First-principles data

PBEsol+DMFT gives FeAlSi2 in Cmcm a computed bandgap of 0.00 eV.

As measured, LaAlO3 (R-3c) has a volume of 10.85 Å³/atom (diffraction). HSE06 predicts that rhombohedral lanthanum aluminate has a volume of 10.8 A^3/atom.

MACE-MPA-0 (machine-learned potential) predicts that orthorhombic Pt$_{4}$NiAl$_{2}$Ru$_{3}$ in Amm2 (remark: without LO-TO splitting) has a highest phonon wavenumber at q = 0 (without LO–TO splitting) of 273 cm^-1.

Measurements on unstrained Ag (Fm-3m) find a band gap of 0 eV (a metal, no gap). HSE06 predicts that silver (under biaxial strain of -1.5% in the (110) plane) has a computed bandgap of 0.00 eV.

HSE06 gives trigonal HfMoSi$_{2}$C$_{4}$ in P3m1 a density of states within about 0.2 eV of the Fermi energy of 0.149 states/eV per atom.

HSE06+D3(BJ) predicts that monoclinic C$_{6}$H$_{4}$BCl$_{3}$N$_{2}$Se in C2/m (under 1.5 GPa pressure) (remark: doubtful) has a hole eff. mass (directional harmonic avg.) of 1.922 mₑ.

SG4 gives monoclinic ZrTa$_{5}$B$_{6}$ in C2/m (under biaxial strain of +1% in the (001) plane) a computed bandgap of 0.00 eV.

PBEsol+U+SOC predicts that PrAg2Ga2 in I4/mmm has a net magnetization of 0.42 μB/atom.

PBEsol predicts that Mn5Co6Cd in Cmmm has a spin polarisation of the electronic states near the Fermi level of 54.63 % and a maximum local spin moment of 2.964 μ_B.

PBEsol predicts that monoclinic ordered Ag$_{2}$CdSn$_{0.5}$Ge$_{0.5}$S$_{4}$ in Pm (under 4.5 GPa pressure) has a hole eff. mass (directional harmonic avg.) of 0.277 mₑ.

rev-vdW-DF2 predicts that orthorhombic Nb$_{2}$TaMoSe$_{8}$ in Pmm2 has a formation energy from the elements of -0.80 eV atom⁻¹.

PBEsol gives orthorhombic ordered Zr$_{0.75}$Ti$_{0.25}$Se$_{2}$ in Cmmm (-1.5% [010] uniaxial strain) a volume of 24.7 A^3/atom.

PBEsol gives orthorhombic Si$_{2}$CSn in Pmm2 a formation energy from the elements of 0.73 eV atom⁻¹.

r2SCAN predicts that orthorhombic NbWRuNi$_{5}$ in Pmm2 (under biaxial strain of -1% in the (001) plane) has a longest center-to-vertex distance in the Ni coordination polyhedron of 2.661 angstrom and an out-of-plane strain normal to (001) of 1.235 %.

mTASK predicts that tetragonal Pb$_{4}$CdSe$_{2}$Te$_{3}$ in I4mm has a m$_{e}$* of 0.18 mₑ.

PBEsol predicts that Nb3MoSi2 in Fmm2 has a volume of 15.5 A^3/atom.

PBEsol gives tetragonal RbGaHf$_{2}$O$_{6}$ in P4/mmm (under biaxial strain of +3% in the (110) plane) (remark: doubtful: two programs disagree under PBEsol) a strain energy per atom of 24.11 meV/atom.

r²SCAN+D3(BJ) predicts that monoclinic Hf$_{2}$PtS$_{2}$Se$_{4}$ in Cm (-2% [001] uniaxial strain) has a longest center-to-vertex distance in the Se coordination polyhedron of 2.713 angstrom and a mean transverse strain ε$_{trans}$ of 0.762 %.

PBEsol+DMFT gives hexagonal CsTiI$_{3}$ in P6$_{3}$/mmc ((10-10) plane strained biaxially by +2%, remaining dimensions unchanged) a max. long-lived d moment (PM state) of 1.852 μ_B and a largest instantaneous d-electron local moment of 2.082 μ_B.

LDA predicts that hcp cobalt (remark: doubtful) has a mean magnitude of the group velocity on the Fermi surface of 3.627 10⁵ m/s.

PBEsol gives orthorhombic ScRu$_{2}$BP in Cmcm a lowest ω$_{opt}$(Γ) (< 0 if imaginary) of 84.90 cm^-1.

HSE06 predicts that FeIr4 in C2/m (-3% biaxial strain in the (001) plane, other dimensions held) has a net magnetization of 0.00 μB/atom.

r²SCAN50 gives orthorhombic Cd$_{2}$ZnSSe$_{2}$ in Cmc2$_{1}$ (+2.4% [100] uniaxial strain) a computed E$_{g}$^dir of 4.476 eV.

HSE06 gives tetragonal Ti$_{3}$Fe$_{4}$Sn in P4/mmm (remark: doubtful: it includes the strain energy of another functional's geometry) a formation energy from the elements of 0.17 eV atom⁻¹.